Th3P4-type Th$_{3}$As$_{4}$, Bi atom occupying an As lattice site (Bi$_{As}$), 6.25% Bi doping by HSE06 hybrid DFT => calculated maximum gap around the Fermi energy 0.371 eV, calculated HOMO-LUMO energy gap ΔE$_{HL}$ 0.371 eV; vs experimental value: undoped Th3As4 (I-43d): band gap 0.43 eV (experimental value quoted from the Gmelin handbook)